tetragonal TaAs in I4<sub>1</sub>md, +2% uniaxial strain along [100] by r2SCAN -> cell length c 11.67 Å, ρ 12.17 g/cc, nearest-neighbor distance averaged over all atoms 2.613 Å, shortest As–neighbor distance in the first coordination shell 2.605 Å, first-shell As bond distance (max.) 2.629 Å, mean ε<sub>trans</sub> -0.714 % [experimental value: unstrained TaAs (I41md): a = 3.431, c = 11.625 Å]
tetragonal MgSc<sub>2</sub>GeN<sub>4</sub> in I-42m, -0.5% uniaxial strain along [100] by HSE06 -> cell length c 9.217 Å, ρ 3.830 g/cc, nearest-neighbor distance averaged over all atoms 1.966 Å, shortest Ge–neighbor distance in the first coordination shell 1.882 Å, first-shell Ge bond distance (max.) 1.882 Å, mean ε<sub>trans</sub> 0.204 %
tetragonal TiNb<sub>4</sub>C<sub>4</sub> in I4/m, +1% uniaxial strain along [110] by r2SCAN -> cell length c 4.474 Å, ρ 6.986 g/cc, nearest-neighbor distance averaged over all atoms 2.097 Å, shortest C–neighbor distance in the first coordination shell 2.082 Å, first-shell C bond distance (max.) 2.345 Å, mean ε<sub>trans</sub> -0.190 %
C10H22 in P-1 by rVV10 -> cell length c 13.37 Å, ρ 1.017 g/cc, nearest-neighbor distance averaged over all atoms 1.102 Å [experimental value: a = 4.174, b = 4.724, c = 13.507 Å (150 K, on the paper's own axes)]